Calculated properties

formula  space group  theory  result  measured
Sc4TiN5  #87  r²SCAN, for the best-conducting or the mean polarisation  ħω_p of the lowest plasmon (most conductive polarisation or polarisation average) 1.46 eV  -
Tb2Al3Ge4  #64  PBEsol  theoretical density 6.74 g/cm^3; E_compound − E_competing phases 3 meV per atom; DOS at E_F 0.26 per eV per atom  -
Mn8Co  #139  r2SCAN  theoretical density 6.54 g/cm^3; E_compound − E_competing phases 34 meV per atom; cohesive energy of the solid 3.44 eV/atom; DOS at E_F 0.73 per eV per atom  -
Na2CdPb  #216  r2SCAN  V/N 24.9 Å3/atom  volume 25.22 Å³/atom (diffraction)
Sr9Sn3N2  #164  r2SCAN  V/N 31.3 Å3/atom  -
TaNi4Al3  #166  r²SCAN+rVV10  magnetic moment 0.00 μ_B/atom  -
Zn2SiO5  #44  r2SCAN  magnetic moment 0.00 μ_B/atom  -
W5N6(30-34)  #193  r2SCAN  work function 4.36 eV  -
Ta2Ge  I4/mcm  r2SCAN  V/N 16.7 Å3/atom  -
Y2OS2  #14  r2SCAN  calculated bandgap 2.97 eV  -
AlVO4  P-1  r2SCAN  static dielectric constant 8.7  -
Sc2(CN2)3  #167  r²SCAN+rVV10  theoretical density 2.38 g/cm^3; E_compound − E_competing phases -56 meV per atom; cohesive energy of the solid 6.38 eV/atom  -